Simulation summary

HSEsol gives CdGaAlS4 (No. 82) a volume per atom of 22.4 A^3/atom.
PBE gives CrMn2C2 (No. 62) a volume per atom of 8.5 A^3/atom.
r²SCAN predicts that scheelite-type hafnium silicate (No. 88) has a volume per atom of 9.7 A^3/atom. In experiments on HfSiO4 (I41/amd), the volume is 10.73 Å³/atom (diffraction).
r²SCAN+U+rVV10 gives LiMnRuBr6 (No. 2) a volume per atom of 24.8 A^3/atom.
PBE predicts that CaHgSn (No. 186) has a volume per atom of 27.1 A^3/atom.
r²SCAN predicts that NiPt2Al3 (P-3m1) has a volume per atom of 13.6 A^3/atom.
r²SCAN+U gives BaPbV2O6 (No. 25) a volume per atom of 13.3 A^3/atom.
PBE gives DyIr2Sb (P63/mmc) a volume per atom of 19.7 A^3/atom.
r²SCAN+U predicts that NiCrIO6 (P42nm) has a volume per atom of 10.5 A^3/atom.
r²SCAN predicts that SrRhGe (No. 62) has a volume per atom of 20.8 A^3/atom.
r²SCAN+U predicts that cobalt tetrafluoride (CoF4) (No. 43) has a volume per atom of 11.7 A^3/atom.
r²SCAN predicts that NbMoN (No. 129) has a volume per atom of 12.4 A^3/atom.
PBE gives Cs3LiPb4 (Cmcm) a volume per atom of 46.3 A^3/atom.
PBE gives orthorhombic inverse perovskite Ca3GeO (No. 62) a volume per atom of 21.3 A^3/atom. Experiment gives it a volume of 21.12 Å³/atom (diffraction).
r²SCAN gives Ca3RhO6 (No. 14) a volume per atom of 12.7 A^3/atom.
r²SCAN predicts that SrPd2Bi2 (I4/mmm) has a volume per atom of 26.2 A^3/atom.
r²SCAN gives LaCuSnS3 (No. 63) a volume per atom of 22.5 A^3/atom.
r²SCAN+rVV10 gives LiAgCu2I4 (No. 111) a volume per atom of 28.1 A^3/atom.
r²SCAN gives W4OsC3 (No. 166) a volume per atom of 11.6 A^3/atom.
r²SCAN+rVV10 predicts that Cs5Rb3Ca4Cl16 (No. 99) has a volume per atom of 34.0 A^3/atom.
PBE predicts that Sr3CdPb2 (No. 164) has a volume per atom of 34.6 A^3/atom.
PBE gives CoHf(BO3)2 (R-3) a volume per atom of 10.1 A^3/atom.
r²SCAN gives Zn2MnPCl3 (Pmm2) a volume per atom of 22.8 A^3/atom.
r²SCAN+rVV10 gives Zn3MoN4 (No. 121) a volume per atom of 11.9 A^3/atom. Experiment gives Zn3MoN4 (Pmn21) a volume of 12.33 Å³/atom (295 K, diffraction).